Calculated properties

## iridium dioxide in P42/mnm
GGA-PBE results
cell volume per atom: 10.9 Å^3/atom
experiment: volume = 10.68 Å³/atom (diffraction)

## SnHfSi2O8 in I-4m2
GGA-PBE results
cell volume per atom: 11.1 Å^3/atom

## In3GaSe3S in Pm
SevenNet-l3i5+D3(BJ) (machine-learned potential) results
cell volume per atom: 27.6 Å^3/atom

## GaInSe2 in Cm
PET-MAD-S 1.6+D3(BJ) (machine-learned potential) results
cell volume per atom: 26.9 Å^3/atom

## CuPdGe4 in R-3m
r2SCAN+rVV10 results
cell volume per atom: 17.3 Å^3/atom

## Al4CuRu in I422
PET-OMat-S (machine-learned potential) results
cell volume per atom: 15.7 Å^3/atom

## MgAgLiC2O6 in P1
SevenNet-l3i5 (machine-learned potential) results
cell volume per atom: 11.1 Å^3/atom

## Sn3ZnTe4 in Pm-3m
GGA-PBEsol results
cell volume per atom: 29.1 Å^3/atom

## CoFeCeGe2 in I-4m2
MACE-MPA-0 (machine-learned potential) results
cell volume per atom: 16.5 Å^3/atom

## NbTaO5 in P21/m
MACE-MPA-0 (machine-learned potential) results
cell volume per atom: 14.4 Å^3/atom

## löllingite (iron diarsenide)
GGA-PBE results
cell volume per atom: 15.4 Å^3/atom
experiment: volume = 15.23 Å³/atom (diffraction)

## Mg3CdSSeTe2 in Pmm2
GGA-PBEsol results
remark: doubtful
cell volume per atom: 28.9 Å^3/atom

## AlGaIn2Sb4 in Pm
GGA-PBE results
cell volume per atom: 33.3 Å^3/atom

## AlInP2 in Cm
GFN1-xTB (tight binding) results
cell volume per atom: 23.7 Å^3/atom

## ZrSnS2Se2 in P2/m
PBE+D3(BJ) results
cell volume per atom: 23.9 Å^3/atom

## GaIn2AlP3As in Cm
GGA-PBE results
cell volume per atom: 24.1 Å^3/atom

## BaSrZrTiO6 in F-43m
PBE+U results
cell volume per atom: 13.7 Å^3/atom

## Sn2Ni2TiHf in Pmn21
r²SCAN results
cell volume per atom: 18.0 Å^3/atom

## InBi in Immm
GGA-PBEsol results
cell volume per atom: 29.0 Å^3/atom
experiment: InBi (P4/nmm): volume = 29.88 Å³/atom (diffraction)

## SnSi3CGe3 in Cm
GGA-PBE results
cell volume per atom: 20.2 Å^3/atom

## Zn2Cd4TeS5 in C2
r²SCAN results
cell volume per atom: 24.7 Å^3/atom

## Zr2HfN3 in P-3m1
LDA results
cell volume per atom: 11.5 Å^3/atom

## CoFe2 in Cmmm
LDA results
cell volume per atom: 10.6 Å^3/atom

## SiO2 in C2221
r²SCAN results
cell volume per atom: 14.9 Å^3/atom
experiment: volume = 15.08 Å³/atom (diffraction)